{"formula": "C13H11Br2N2Sb", "sg": "Cm", "case": "(001) biaxial strain, ε∥ = +2%, ε⊥ = 0", "xc": "r2SCAN meta-GGA", "remark": "doubtful", "electron band mass [m0]": 3.89}
{"formula": "Zr8Co6PdPt", "sg": "P2/m", "xc": "DFT (PBEsol)", "remark": "doubtful", "net magnetic moment μ [Bohr magnetons per atom]": 0.11}
{"formula": "AlIn5P3Sb3", "sg": "Amm2", "case": "uniaxial [010] strain of +2.4%", "xc": "AM05", "density of electronic states g(E) within roughly 0.4 eV on either side of the Fermi level [states/eV per atom]": 0.390}
{"formula": "magnesium lead zinc telluride MgPb2ZnTe4", "sg": "P3m1", "xc": "r2SCAN0", "computed Eg^dir [eV]": 2.595}
{"formula": "C6H8Bi8S8", "sg": "C2/m", "case": "P = 3 GPa", "xc": "rVV10", "V/N [Å³/atom]": 18.4}
{"formula": "Ba2RuCdN", "sg": "P4/mmm", "xc": "HSE06 hybrid DFT", "lowest optical-branch frequency at the BZ center (negative for an imaginary mode) [1/cm]": 16.69}
{"formula": "cobalt antimonate (CoSb2O6)", "sg": "P-31m", "xc": "DFT (PBEsol)", "V/N [Å³/atom]": 11.5, "expt.": "CoSb2O6 (P42/mnm): volume = 11.14 Å³/atom (diffraction)"}
{"formula": "wolframite-type indium tantalate", "case": "-3% uniaxial deformation along [100], cell otherwise fixed", "xc": "HSE06@PBE", "computed bandgap [eV]": 5.66}
{"formula": "O3SZn4", "sg": "I-42m", "case": "uniaxial [110] strain of +0.8%", "xc": "HSE06 hybrid DFT", "strain averaged over the two transverse directions [%]": -0.168}
{"formula": "sulphur trioxide (SO3)", "sg": "P2_1/c", "case": "uniaxial [001] strain of +1%", "xc": "r2SCAN+D3(BJ)", "distance from S to its farthest first-shell neighbor [Å]": 1.401, "strain averaged over the two transverse directions [%]": -0.141}
{"formula": "Al4As4B3P3", "sg": "R3m", "case": "uniaxial [0001] strain of +0.75%", "xc": "MACE-MPA-0 (machine-learned potential)", "elastic strain energy [meV per atom]": 0.410, "uniaxial tensile stress (negative in compression) [GPa]": 0.933}
{"formula": "Cl2Sr2Te", "sg": "R-3m", "xc": "rev-vdW-DF2", "formation energy from the elements [eV per atom]": -2.27}